C10H12N4O2SZn (space group #2); r2SCAN+rVV10; electron DOS effective mass 5.3 m₀; effective density of states in the conduction band at room temperature 3.1e+20 cm^-3; energy separation between the two lowest conduction bands 0.22 eV; m_h 12 m₀; hole DOS effective mass 9.6 m₀; N_v at room temperature 7.5e+20 cm^-3
Ge2OF5 (space group #12); r²SCAN; ΔH_f -2.35 eV/atom
rubidium thallium indium iodide Rb3Tl4InI8 (space group #166); r2SCAN+rVV10; avg. Bader vol. (Rb) 29.8 Å^3; avg. Bader vol. (Tl) 34.5 Å^3; avg. Bader vol. (In) 34.6 Å^3; avg. Bader vol. (I) 55.8 Å^3
Sc2OsPt (space group Fm-3m); r²SCAN; ε_2^inter(0.5 eV) 107; ε_2^inter(0.75 eV) 118; ε_2^inter(1 eV) 63; ε_2^inter(1.25 eV) 36; ε_2^inter(1.5 eV) 21; ε_2^inter(2 eV) 11
yttrium rhodium palladium germanide YRhPdGe2 (space group #119); r²SCAN; d_NN(Ge–Ge) 2.45 Å; nearest-neighbour bond length d(Pd–Ge) 2.48 Å; nearest-neighbour bond length d(Rh–Ge) 2.48 Å; nearest-neighbour bond length d(Y–Ge) 3.17 Å
CrPd9Bi2 intermetallic (space group #123); r²SCAN; electronic density of states at the Fermi level N(E_F) 0.53 per eV per atom
silver copper selenide AgCuSe (space group #8); r²SCAN; cell volume per atom 20.3 A^3/atom [experimental value: AgCuSe (Pmmn): volume 17.57 Å³/atom (diffraction)]
calcium lanthanum yttrium sulfide CaLaY2S4 (space group #10); r²SCAN; partial DOS of Ca 3d states at E_F per eV and Ca atom 0.25; partial DOS of La 5d states at E_F per eV and La atom 0.76; partial DOS of La 4f states at E_F per eV and La atom 0.21; partial DOS of Y 4d states at E_F per eV and Y atom 0.78; partial DOS of S 3p states at E_F per eV and S atom 0.062
Mg4Pd5In intermetallic (space group #123); r²SCAN; indium electric field gradient (V_zz) -3.91 ×10²¹ V/m²; electric field gradient asymmetry η at the indium nucleus 0.00; In quadrupolar coupling constant C_Q (absolute value) 73.0 MHz; frequency of the uppermost In NQR line 12.2 MHz
Li2Mg3GeSi (space group R3m); r²SCAN; nearest-neighbour bond length d(Li–Mg) 2.65 Å; nearest-neighbour bond length d(Li–Si) 2.67 Å; nearest-neighbour bond length d(Mg–Si) 2.71 Å; nearest-neighbour bond length d(Mg–Ge) 2.73 Å
Rb3LaAs2O6 (space group #164); r²SCAN; ΔE_hull 0.0 meV per atom; cohesive energy per atom 4.59 eV/atom; mass per unit volume 4.44 g cm⁻³
C14H11Br2Cu2N5 (space group #2); r2SCAN+rVV10; Bader partial charge averaged over Cu sites 0.60 e; Bader partial charge averaged over C sites 0.34 e; Bader partial charge averaged over N sites -1.30 e; Bader partial charge averaged over H sites 0.16 e; Bader partial charge averaged over Br sites -0.58 e